SevenNet-l3i5 (machine-learned potential) predicts that monoclinic NiTi7Si8 (Pm, no. 6) (+2.4% (001) biaxial strain) has an average volume per atom of 15.0 Å3/atom.
PBEsol gives orthorhombic magnesium metasilicate (MgSiO3) (Imm2, no. 44) (initial space group Cm) an average volume per atom of 8.7 Å3/atom. In experiments on MgSiO3 (Pbca), the volume is 10.41 Å³/atom (diffraction).
r²SCAN predicts that Ca3In (Fm-3m) has an average volume per atom of 32.6 Å3/atom.
PET-MAD-S 1.6 (machine-learned potential) predicts that rhombohedral AlCu2Ag2 (R3m, no. 160) (under uniaxial strain of +2.4% in the [0001] direction) has an average volume per atom of 14.9 Å3/atom.
PBE gives In4BAl3N8 (Cm) an average volume per atom of 12.6 Å3/atom.
MACE-MPA-0 (machine-learned potential) predicts that YTi2Si2Sb (P4mm) (at 2 GPa) has an average volume per atom of 19.2 Å3/atom.
vdW-DF predicts that monoclinic Ti2ZrHfSi4 (Pm, no. 6) (+3% (010) biaxial strain) has an average volume per atom of 17.4 Å3/atom.
PET-OMAD-S (machine-learned potential) gives monoclinic Zr2HfN3 (Cm, no. 8) (under uniaxial strain of +2.4% in the [001] direction) an average volume per atom of 11.8 Å3/atom.
PBE predicts that L12 Ag3Au has an average volume per atom of 17.7 Å3/atom.
SevenNet-l3i5 (machine-learned potential) predicts that Sn2CoTaO6 (Fm-3m) has an average volume per atom of 12.6 Å3/atom.
PBEsol predicts that trigonal GaB2As3 (P3m1, no. 156) has an average volume per atom of 16.5 Å3/atom.
PBEsol predicts that Sr2ZrPbO6 (Fm-3m) has an average volume per atom of 14.5 Å3/atom.